With SCAN, we obtain for Y2TaNbO8 (P2) (remark: doubtful: it includes the strain energy of another functional's geometry) an YNbO₄–YTaO₄ mixing energy (P2/c endmembers as reference) of -0.008 meV/atom.

Calculations on the (11-20) face of AlCaInO₄ (No. 160) (6.8 Å film) with PBE yield a VBM depth below vacuum of 5.13 eV.

With PBEsol, we obtain for H-phase AlNTi₂ a cell length a of 2.965 Å, a c of 13.52 Å, a theoretical density of 4.411 g/cm³, an average distance from each atom to its closest neighbor of 2.250 Å and a separation of the closest pair of atoms of 2.062 Å. When it is measured, a = 2.999, c = 13.65 Å and the density is 4.31 g/cm³ (H phase, 298 K, from X-ray lattice parameters).

With r²SCAN, we obtain for the (100) surface of KHg2 (Imma) (5.1 Å film) (remark: doubtful) a density of states within about 0.2 eV of the Fermi energy of 0.420 states/eV per atom.

With PBEsol+D3(BJ), we obtain for neutral bismuth on the antimony site (Bi_Sb) in BiSbTe₃ (No. 2) (30-atom cell) a calculated highest occupied to lowest unoccupied eigenvalue gap of 0.175 eV.

Calculations on a boron-on-silicon substitution (B_Si) (next to 4 Si) in GeSi₃ (No. 10) (1 in 24) with PBEsol yield a cell length a of 6.354 Å, a unit-cell parameter b of 3.828 Å, a c of 6.613 Å, a doped-site bond distance d_avg, averaged over the 4 nearest neighbours of 2.062 Å and a change in cell volume per atom of -3.028 %.

With PBEsol, we obtain for the (10-10) face of AcN (No. 186) (14.7 Å film) a surface energy γ of 0.76 J/m2.

Calculations on a gallium-on-titanium substitution (Ga_Ti) in MoS₂Te₂Ti (No. 156) (1 in 4) with MACE-MPA-0 (machine-learned potential) (remark: doubtful: it includes the strain energy of another functional's geometry) yield an energy of substitution of 1.91 eV.

With PBEsol0, we obtain for AlAsBiFeO₆ (No. 146) a calculated VBM–CBM gap of 3.74 eV.

With vdW-DF-C09, we obtain for a nitrogen-on-sulfur substitution (N_S) (site 4 of 4) in S₄TaW (No. 164) (1 in 24) (remark: doubtful: it includes the strain energy of another functional's geometry) an energy of substitution of 1.01 eV.

Calculations on 2H-BaMnO₃ (No. 194) with AM05 yield a largest atomic spin magnetic moment of 2.590 μ_B. In experiments on it, the ordered moment is 1.31 μB (for Mn, 1.7 K, neutron powder diffraction).

Calculations on a sheet of Al4In2Te3Se3 with PBE+D3(BJ) (remark: doubtful) yield an EA of 3.48 eV.

With r²SCAN+rVV10, we obtain for a freestanding sheet of CrSiTe₃ (No. 148) (1 layer) (remark: doubtful: it includes the strain energy of another functional's geometry) an E_f of -0.25 eV per atom.

Calculations on a gallium-on-tin substitution (Ga_Sn) (next to 3 S and 3 Se) in a sheet of S₂Se₄Sn₃ (1 in 9) with HSE06 (remark: doubtful) yield an EA of 6.31 eV.

With MACE-MPA-0 (machine-learned potential), we obtain for BCu₂GaSe₄ (No. 82) an E_f of -0.29 eV per atom.

Calculations on a (0001) film of CoNi2 (about 12 Å thick ({111} on the underlying cubic axes), with Pt for the outermost Ni) with LDA yield a work function φ of 5.55 eV.

With SevenNet-l3i5 (machine-learned potential), we obtain for GeMg₄O₄Se₄Sn (No. 8) an E_f of -1.40 eV per atom.

With PBE, we obtain for the (100) surface of NdRh2Si2 (I4/mmm) (4.0 Å film) a density of states within about 0.2 eV of the Fermi energy of 0.739 states/eV per atom.

Calculations on Zn substituting for Ga (site 2 of 2) in GaAl2P3 (Cm) (25% Zn) with PBEsol+D3 yield a calculated largest energy gap near the Fermi level of 1.502 eV and a calculated highest occupied to lowest unoccupied eigenvalue gap of 0.000 eV.

Calculations on Al₂Cu (No. 164) with r²SCAN yield a density of states within about 0.2 eV of the Fermi energy of 0.252 states/eV per atom.

With r²SCAN+D3(BJ), we obtain for neutral tellurium on the selenium site (Te_Se) (next to 3 Mo) in MoSe₂Te₂Ti (No. 156) (24-atom cell) a density of states within about 0.4 eV of the Fermi energy of 0.326 states/eV per atom.

Calculations on the (0001) surface of dhcp Co (P63/mmc) (13.9 Å film) with PBEsol yield an average distance from each atom to its closest neighbor of 2.405 Å, a film thickness measured between the outermost atomic centers of 11.83 Å and a separation of the closest pair of atoms of 2.387 Å.

With PBEsol, we obtain for a thin film exposing the (010) face of NiSi (about 8 Å thick) a density of states within about 0.2 eV of the Fermi energy of 0.298 states/eV per atom.

Calculations on GeNV₃ (No. 63) with PBEsol yield a density of states within about 0.2 eV of the Fermi energy of 0.763 states/eV per atom.

With PBEsol, we obtain for the (11-20) surface of Pb3CdS4 (R-3m) (10.2 Å film) a surface energy γ of 0.45 J/m2.

Calculations on a neutral P vacancy in Au3PS3 (R3c) (28-atom cell, from the pure elements) with PET-OMat-S (machine-learned potential) yield an energy of formation of 2.27 eV.

With GFN1-xTB (tight binding), we obtain for AlAs₆B₅ (No. 6) a cell volume per atom of 14.4 A^3/atom.

Calculations on the (010) face of AgGaSeTe (No. 8) (4.0 Å film) with PET-OMAD-S (machine-learned potential) (remark: doubtful: the cells may differ in a second way, such as a distortion that only some of them made, so their differences needn't come from the stated change) yield a surface energy γ of 0.34 J/m2.

Calculations on the (11-20) surface of RuCo (R-3m) (5.2 Å film) with PBEsol (remark: not the ground state) yield a surface energy γ of 3.01 J/m2.

Calculations on Zn4SSe2Te (P3m1) with PBE yield a cell volume per atom of 24.1 A^3/atom.

Calculations on a neutral P interstitial in Ga2AlNP2 (Imm2) (30-atom cell, from the pure elements) with LDA (remark: doubtful: it includes the strain energy of another functional's geometry) yield an energy of formation of 0.32 eV.

Calculations on a freestanding sheet of Al₂CuS₄ (No. 160) (1 layer) with PBE+D3(BJ) yield a density of states within about 0.2 eV of the Fermi energy of 0.345 states/eV per atom.